DFT results

r2SCAN+rVV10 predicts that Na2TlAsS4 in Pmn21 has an atomic volume of 24.8 Å³ per atom.
r²SCAN predicts that CaSn₇ in Fm-3m, No. 225 has an atomic volume of 27.0 Å³ per atom.
r²SCAN predicts that Cs2KSn2F7 in C2/m has an atomic volume of 22.6 Å³ per atom.
r²SCAN predicts that ScFe2 in Fd-3m has an atomic volume of 14.5 Å³ per atom. Experiment gives ScFe2 (Fd-3m) a volume of 14.53 Å³/atom (diffraction).